First-principles data

ordered MgS₀.₅Se₀.₂₅Te₀.₂₅ (#156), +2% biaxial strain in the (0001) plane by GGA-PBEsol => unit-cell parameter a 4.290 Å, unit cell dimension c 13.16 Å, mass density 2.912 g/cc, average nearest-neighbour interatomic distance 2.522 Å, shortest bond length from Mg to its first coordination sphere 2.438 Å, distance from magnesium to the furthest atom in its first coordination sphere 2.822 Å
HfSi (hafnium monosilicide) (#216) by r²SCAN => mass density 6.226 g/cc, average nearest-neighbour interatomic distance 2.615 Å, unit-cell parameter a 6.040 Å, shortest interatomic distance involving Hf 2.615 Å; vs measured: HfSi (FeB type, Pnma): density = 10.27 g/cm³
BeCd3Te3S (R3m) by GGA-PBEsol => E_form -0.41 eV per atom
MgLa₂GeO₆ (#148), -3% biaxial strain in the (0001) plane, other dimensions held by MACE-MPA-0 (machine-learned potential) => total energy per atom referenced to zero strain 27.03 meV/atom, average in-plane normal stress (+ tensile, − compressive) -12.88 GPa
MoPtGe (#62) by r²SCAN => bulk modulus B 227 GPa
BaPd₂S₄ (#11), +1.6% biaxial strain in the (001) plane, other dimensions held by GGA-PBEsol => average electron effective mass 1.09 m₀
CoRhNi₄Zn₂C₂ (#139) by SCAN => density of states within about 0.2 eV of the Fermi energy 0.664 states/eV per atom
TiN (P-6m2) by HSE06 => computed E_g 0.00 eV; vs measured: TiN (phase not stated): band gap = 0 eV (metallic, no gap)
MnGe₂ (#140) by GGA-PBEsol => E_form -0.13 eV per atom
Sc4MoIr3 (I4/mmm) by GGA-PBEsol => frequency of the lowest Γ-point optical mode (negative values denote imaginary frequencies) 103.3 1/cm
Ca₃ZnO (#221), +2% biaxial strain in the (110) plane by r²SCAN => computed E_g 0.00 eV
Ta₂Nb₂Ni₅ (#71), on the lattice of Ta2Nb2Ir5 by SCAN+rVV10 => density of states within about 0.2 eV of the Fermi energy 1.082 states/eV per atom
CaMoF₆ (#225) by OFR2 => mean atomic volume 18.4 Å³ per atom
Hf3Ru4Zn (R-3m), +3% biaxial strain in the (0001) plane by AM05 => density of states within about 0.2 eV of the Fermi energy 0.494 states/eV per atom
Ni6Ag2SnPb11 (Pm) by SOGGA11 => density of states within about 0.4 eV of the Fermi energy 0.504 states/eV per atom
NaAuTe (#194) by GGA-PBEsol => bulk modulus B 36 GPa
Na₂ScMnO₄ (#10) by optB88-vdW (remark: doubtful: it includes the strain energy of another functional's geometry) => E_form -2.67 eV per atom
Ta₂Si (ditantalum silicide) (#139) by HSE06 => stiffness matrix element C13 122.8 GPa, stiffness matrix element C33 459.9 GPa, stiffness matrix element C44 85.12 GPa, Poisson's ratio from the Hill-averaged bulk and shear moduli 0.287, v_L (polycrystal) 5.167 km s⁻¹, S-wave velocity of the polycrystalline material 2.822 km s⁻¹
Co₃Rh₅ (#123) by r²SCAN (remark: doubtful) => E_form 0.02 eV per atom
delafossite CuInO2 (R-3m) by HSE06 => computed E_g 1.70 eV
tungstenite (tungsten disulfide) (#194), +1.2% shear strain between [11-20] and [1-100] by rVV10 => m_h* (harmonic average over directions) 0.677 m₀, total energy per atom referenced to zero strain 0.725 meV/atom, shearing stress 1.040 GPa; vs measured: WS2 (single layer, P63/mmc): hole mass = 0.39 m_e (monolayer, film, 300 K, parabolic fit of ARPES bands)
Sr₅PbSe₆ (#162) by r²SCAN => average electron effective mass 1.13 m₀
CuCdHgGaSe₄ (#82) by LMBJ => computed minimum direct band gap 0.668 eV
C₇H₅P (#7), +0.5% uniaxial strain along [010] by r2SCAN+D3(BJ) => computed E_g 2.93 eV
MoIrSi (#189) by MACE-MPA-0 (machine-learned potential) => stiffness matrix element C44 134.6 GPa, Poisson's ratio from the Hill-averaged bulk and shear moduli 0.347, v_L (polycrystal) 5.761 km s⁻¹, S-wave velocity of the polycrystalline material 2.788 km s⁻¹, θ_D from the mean sound velocity 386.9 K
BaZr₄O₉ (#59), on the lattice of BaTi4O9 by r²SCAN => average nearest-neighbour interatomic distance 2.025 Å, average Zr-site bond length (6 nearest neighbors) 2.095 Å
BiCl3 (Pmmn) by r2SCAN+D3(BJ) => computed E_g 3.55 eV
ZnPbSn₄N₂ (#187) by rev-vdW-DF2 (remark: doubtful: it includes the strain energy of another functional's geometry) => E_form 0.23 eV per atom
NbW₂B₆ (#166) by rev-vdW-DF2 => density of states within about 0.2 eV of the Fermi energy 0.335 states/eV per atom
PtPdLiGa (P4mm) by LDA => E_form -0.66 eV per atom
ordered CdBeS₀.₅Se₁.₅ (#156) by TASK => m_h* (harmonic average over directions) 0.512 m₀
TlFeSe2 (C2/m), -2% uniaxial strain along [010] by optB86b-vdW (remark: not the ground state; doubtful) => density of states within about 0.2 eV of the Fermi energy 0.691 states/eV per atom